Calculated properties

cobalt distannide in I4/mcm, -1.2% uniaxial strain along [100]; HSE06 (remark: without LO-TO splitting); top zone-centre optical mode: 237 cm-1
GaAsS3Se in P1; r²SCAN+D3(BJ); theoretical E_gap: 1.74 eV
Zr2Si2SeS in P4mm; PBEsol; elastic Debye temperature θD: 473.8 K
Mg2Zn2SeTe3 in R3m; HSE06; lowest optical phonon frequency at Γ (imaginary shown as negative): 32.54 cm-1
ordered Mg0.25Hg0.75Se in I-42m; r²SCANh+SOC; theoretical lowest direct bandgap: 0.682 eV
InBiO2 in P63/mmc, -2.4% biaxial strain in the (11-20) plane; LDA (VWN); electronic DOS in a window of about ±0.2 eV centered on the Fermi energy: 0.148 states/eV per atom
tetragonal perovskite strontium hafnate, +0.75% biaxial strain in the (110) plane; PBEsol; volume per atom: 13.7 Å^3/atom
VNbB8 in C2/m, at 6 GPa; LDA; electronic DOS in a window of about ±0.2 eV centered on the Fermi energy: 0.315 states/eV per atom
LaTeCl in P6_3mc; rev-vdW-DF2 (remark: doubtful); average electron effective mass: 1.38 m₀
CdTa3 in Cmmm; r2SCAN; polycrystalline shear wave velocity: 1.854 km s⁻¹; elastic Debye temperature θD: 234.8 K
TaHf2C3 in I4/mmm; r2SCAN; formation energy from the elements: -1.03 eV/atom
Sc2LaO4I in P4/mmm; r2SCAN; crystallographic density Dx: 5.053 g/cc; average nearest-neighbor distance: 2.309 Å; a-axis length: 3.864 Å; lattice constant c: 9.236 Å; avg. NN distance at the Sc site (4 neighbors): 2.067 Å
wulfenite (lead molybdate); PET-OMAD-S (machine-learned potential); elastic tensor component C44: 23.69 GPa; highest zone-center phonon frequency of the computed cell: 848.5 cm-1; polycrystalline Poisson's ratio ν (Hill average): 0.343; polycrystalline longitudinal sound velocity: 3.861 km s⁻¹; polycrystalline shear wave velocity: 1.888 km s⁻¹; elastic Debye temperature θD: 257.6 K [measured: C44 = 26.7 GPa (experiment of Coquin 1971), Poisson's ratio = 0.35, longitudinal speed of sound = 3.75 km/s, transverse speed of sound = 1.899 km/s (298 K, Hill average from single-crystal elastic constants, ultrasonic pulse), Debye temperature = 190 K (scheelite, from elastic constants)]
TlGaPBi in Cc; r2SCAN; lowest optical phonon frequency at Γ (imaginary shown as negative): 26.81 cm-1
AlNaPoTe in Ima2; SCAN+rVV10 (remark: doubtful); mh* (harmonic average over directions): 0.457 m₀
MgRuY2 in P4/mmm; r2SCAN; electronic DOS in a window of about ±0.2 eV centered on the Fermi energy: 0.591 states/eV per atom; ⟨vF⟩: 3.785 10⁵ m/s; Drude plasma energy ħω_p averaged over directions: 3.715 eV; ωp (basal plane): 3.282 eV; c-axis unscreened plasma energy: 4.457 eV; orientation-averaged ρλ product: 18.07 10⁻¹⁶ Ω m²
lithium aluminum selenide in P-4m2; PBEsol; lowest optical phonon frequency at Γ (imaginary shown as negative): 82.38 cm-1; ε∞ (isotropic average): 5.153; long-wavelength refractive index n∞ averaged over polarisation directions: 2.270; birefringence Δn (ne − no): -0.110
ZnBeTe2 in Pmn2_1; SG4; formation energy from the elements: -0.32 eV/atom
Zn2BeSeTeS in Cm; r2SCAN (remark: without LO-TO splitting); top zone-centre optical mode: 528 cm-1
Bi2SrBaO2Te3 in Cm; HSE06 (remark: without LO-TO splitting); top zone-centre optical mode: 523 cm-1
CdSr2As2 in Cmc2_1; r²SCAN+D4+SOC; theoretical E_gap: 0.92 eV
HfNbFe in Imma; PBEsol+SOC; electronic DOS in a window of about ±0.2 eV centered on the Fermi energy: 0.849 states/eV per atom
MnAgSe2 in I-42d; HSE06 (remark: not the ground state); net magnetic moment μ: 0.25 μ_B/atom
SnZr2Ba3O9 in P-3m1; HSE06+BSE; binding energy of the lowest Q = 0 exciton: 0.682 eV; first bright exciton energy EX: 5.110 eV; index of refraction at 589 nm (excitons included): 2.202